Simulation summary

| Compound | Space group | System | Method | Remark | Result | expt. |
|---|---|---|---|---|---|---|
| C4H8N3O4P | P1, triclinic | at 1.5 GPa | r2SCAN+D3(BJ) | - | volume per atom 8.6 Å³ per atom | C4H8N3O4P (P1) at ambient pressure: volume 9.61 Å³/atom (293 K, diffraction) |
| TiCoGe | P-62m, hexagonal | - | DFT-PBEsol | - | optical reflectance for 589 nm light 55.89 %; n(589 nm) 3.547; n(193 nm) 1.810; extinction coefficient k at 193 nm 1.966 | - |
| MoIr3 | P6_3/mmc, hexagonal | -1.5% axial strain in the [1-100] direction | DFT-r2SCAN | - | mean lateral strain ε_lat 0.377 % | - |
| zinc-blende MgSe | F-43m | - | DFT-HSE06 | - | calculated direct gap E_g,dir 3.604 eV; m_h* (harmonic average over directions) 0.533 m_0 | band gap 4.0 eV (zincblende) |
| orthorhombic BaSi2 | Pnma | +1.5% biaxial strain in the (010) plane, other dimensions held | DFT-r2SCAN | - | m_e* 0.42 m_0 | - |
| SrCoHgGa2 | P4/mmm | - | DFT-HSE06 | - | D(E) averaged from about 0.2 eV below to about 0.2 eV above E_F 0.404 states/eV per atom | - |
| RhCo7 | Fm-3m | - | DFT-r2SCAN | doubtful: it includes the strain energy of another functional's geometry | E_f 0.00 eV atom⁻¹ | - |
| MnGaNO | Pca2_1, orthorhombic | - | DFT-HSE06 | not the ground state | calculated E_gap 1.64 eV | - |
| Ru3Cu2Co7 | P3m1, trigonal | at the lattice parameters of Ru3Al2Co7 | DFT-r2SCAN | - | D(E) averaged from about 0.4 eV below to about 0.4 eV above E_F 0.885 states/eV per atom; spin polarization ratio near the Fermi energy -34.98 %; largest local spin magnetic moment μ_spin 1.883 μ_B | - |
| ordered In0.5Ga0.5As | R-3m, rhombohedral | biaxially strained by -0.75% in the (11-20) plane | DFT-HSE06 | - | calculated E_gap 0.00 eV | In0.5Ga0.5As (alloy, F-43m): band gap 0.72 eV (polycrystal, 300 K, direct, n = 5e16 to 2.5e18 cm-3, photoconductivity) |
| Bi8Te3 | R-3m, rhombohedral | - | GFN1-xTB (tight binding) | - | elastic stiffness constant C44 66.29 GPa; Hill-averaged Poisson ratio 0.311; polycrystalline longitudinal sound velocity 3.372 km/s; speed of sound (shear waves, polycrystal) 1.765 km/s; Debye temperature (elastic) 184.4 K | - |
| MgZr2Pt9 | P4/mmm, tetragonal | biaxially strained by +1% in the (110) plane | DFT-HSE06 | - | calculated E_gap 0.00 eV | - |
| RuAg2O2F4 | C2/m, monoclinic | biaxially strained by -1% in the (010) plane | DFT-r2SCAN | - | lattice parameter a 9.740 Å; lattice constant b 5.770 Å; c lattice constant 5.383 Å; mass density 5.440 g cm⁻³; average distance from each atom to its closest neighbor 1.925 Å; d_min(F–first shell) 1.978 Å | - |
| CsLaSTe | R3m, rhombohedral | biaxially strained by -3.6% in the (0001) plane | LAK | - | calculated E_gap 1.69 eV | - |
| Ta2WTiSe8 | P-6m2 | - | HSE06+D3(BJ) | - | calculated E_gap 0.00 eV | - |
| BaZrIrAl | F-43m | - | MACE-MPA-0 (machine-learned potential) | - | E_f 0.13 eV atom⁻¹ | - |
| Cu2NiSn | P4/mmm, tetragonal | uniaxial [110] strain of -4.5%, laterally clamped | WC | - | D(E) averaged from about 0.2 eV below to about 0.2 eV above E_F 0.407 states/eV per atom; Fermi velocity averaged over the Fermi surface 7.471 10⁵ m/s; energy relative to the unstrained structure 25.27 meV/atom; uniaxial stress (+ tensile, − compressive) -14.69 GPa | - |
| manganese aluminum boride MAB phase | Cmmm, orthorhombic | -1% axial strain in the [001] direction | DFT-PBEsol | - | volume per atom 8.8 Å³ per atom | unstrained Mn2AlB2 (Cmmm): volume 9.35 Å³/atom (diffraction) |
| Ag3ClI2 | Imm2, orthorhombic | - | DFT-r2SCAN | - | m_e* 0.23 m_0 | - |
| Sr3CaZr4O12 | P-42m, tetragonal | - | DFT-r2SCAN | - | E_f -3.62 eV atom⁻¹ | - |
| Pu2O3 | P-3m1 | +1.2% uniaxial strain along [11-20] | DFT-r2SCAN | - | volume per atom 14.7 Å³ per atom | unstrained Pu2O3 (P-3m1): volume 15.21 Å³/atom (diffraction) |
| Li2V2Se3S | P3m1, trigonal | - | DFT-r2SCAN | - | lowest zone-center optical phonon frequency (negative if imaginary) 53.11 1/cm | - |
| Mn3Ni | Pm-3n, cubic | - | PET-OMat-S (machine-learned potential) | - | Hill-averaged shear modulus G_H 87.03 GPa; Young's modulus E in the Hill approximation 210.9 GPa; elastic stiffness constant C11 298.8 GPa; elastic stiffness constant C12 33.73 GPa; elastic stiffness constant C44 65.26 GPa; Hill-averaged Poisson ratio 0.212 | - |
| Fe7Sn | I4/mmm, tetragonal | - | MN15-L | - | magnetization M 2.36 μ_B/atom | - |